First-principles data

At the r2SCAN+rVV10 level, NaTi6B10Sb2 (P-3m1) shows a volume of 11.0 Å³/atom.
At the r2SCAN+U level, Ni₅Rh₂O₈ (P1̄, #2) shows a volume of 9.9 Å³/atom.
At the DFT (r2SCAN) level, Y₉Rh₄Pd₂₃ (P4/mmm, #123) shows a volume of 17.0 Å³/atom.
According to hybrid DFT (HSE06), NaSc₇V₇O₂₈(ClO₄) (Fmm2, #42) has a volume of 11.8 Å³/atom.
At the HSE06+D3 level, BaS (Cmcm, #63) shows a volume of 28.7 Å³/atom. In the lab, BaS (Fm-3m) shows a volume of 32.58 Å³/atom (diffraction).
According to r2SCAN+rVV10, WSeS (P-3m1) has a volume of 19.4 Å³/atom.
According to DFT (r2SCAN), ZnInGaON2 (Cc) has a volume of 12.9 Å³/atom.
According to hybrid DFT (HSE06), Bi₄Cu₂O₄Te₃ (I4/mmm, #139) has a volume of 19.7 Å³/atom.
According to r2SCAN+rVV10, Pb₆Y₂HfSn₂Te₁₃ (P1̄, #2) has a volume of 34.4 Å³/atom.
According to DFT (r2SCAN), AlHfF7 (P21/c) has a volume of 11.5 Å³/atom.
At the DFT-PBEsol level, Th2HfSnC2 (P63/mmc) shows a volume of 19.6 Å³/atom.
According to DFT (r2SCAN), RbNa2 (P6/mmm) has a volume of 54.8 Å³/atom.